DFT results

magnesium metasilicate post-perovskite (space group Cmcm, orthorhombic) was studied in r²SCAN (remark: without LO-TO splitting), where its maximum zone-center phonon frequency (no LO-TO splitting) equals 828 cm-1. Measurements on MgSiO3 (R-3) find a highest zone-centre phonon of 802 cm⁻¹ (powder, 293 K, Raman spectroscopy).
Within HSE06+D3, GeF₄ (germanium(IV) fluoride) (space group I4̄3m, cubic) (at 3 GPa) is found to have a calculated smallest direct gap of 8.174 eV.
Within PET-MAD-S 1.6 (machine-learned potential), ThLi₂Br₂I₄ (space group C2/m, monoclinic) is found to have a frequency of the lowest Γ-point optical mode (negative values denote imaginary frequencies) of 27.39 cm-1.
Within PET-MAD-S 1.6 (machine-learned potential), PbNb₂O₆ (lead metaniobate) (space group C2/m, monoclinic) is found to have a frequency of the lowest Γ-point optical mode (negative values denote imaginary frequencies) of 52.86 cm-1, an average κL at 300 K of 2.188 W/(m·K) and an average κL at 300 K (isotopically pure) of 2.190 W/(m·K).